DFT results

DFT (LDA) run on In₃NSb₂ [#71], at 1.5 gigapascals finished: volume = 21.7 Å³ per atom
DFT-PBE run on BaCoNiO₅Sr [#47] finished: volume = 13.0 Å³ per atom
GFN1-xTB (tight binding) run on SSeW [#156] finished: volume = 17.9 Å³ per atom
SevenNet-0 (machine-learned potential) run on Li3TaO4 [I4/mmm] finished: volume = 9.3 Å³ per atom [experimental value: Li3TaO4 (C2/c): volume = 9.39 Å³/atom (diffraction)]
DFT-PBEsol run on GeSi [#187], uniaxial strain ∥ [112̄0]: -1% finished: volume = 21.1 Å³ per atom
rigid-ion Morse (force field) run on BaCaO₆Zr₂ [#123] finished: volume = 14.4 Å³ per atom
BLYP run on NiPtSi₂Ti₂ [#31], under biaxial strain of +1.5% in the (010) plane finished: volume = 15.1 Å³ per atom
DFT-r2SCAN run on As₂Co₂Cs [#139] finished: volume = 21.5 Å³ per atom
MACE-MPA-0+D3(BJ) (machine-learned potential) run on As₂Se₃ (diarsenic triselenide) [#12] finished: volume = 24.3 Å³ per atom [experimental value: volume = 23.13 Å³/atom (diffraction)]
PET-MAD-S 1.6 (machine-learned potential) run on hexagonal Ni2In [P63/mmc], at 2 GPa finished: volume = 13.4 Å³ per atom [experimental value: Ni2In (P63/mmc) at ambient pressure: volume = 13.56 Å³/atom (diffraction)]
DFT-PBE run on CuW [#166], under biaxial strain of -2.25% in the (0001) plane finished: volume = 14.0 Å³ per atom
Stillinger-Weber (force field) run on HgTe₂Zn [#160] finished: volume = 30.9 Å³ per atom
MACE-MPA-0 (machine-learned potential) run on AlAs₃In₂ [#156], uniaxial strain ∥ [112̄0]: -2.4% finished: volume = 27.1 Å³ per atom
r2SCAN+D3(BJ) run on CGa₂S [#160], uniaxial strain ∥ [0001]: +2% finished: volume = 16.3 Å³ per atom
TPSS run on B1 lanthanum monoselenide finished: volume = 28.3 Å³ per atom [experimental value: volume = 27.82 Å³/atom (diffraction)]
DFT-PBEsol run on Na6ZnSn2 [C2/m], -0.8% biaxial strain in the (010) plane finished: volume = 27.1 Å³ per atom [experimental value: unstrained Na6ZnSn2 (C2/m): volume = 28.26 Å³/atom (293 K, diffraction)]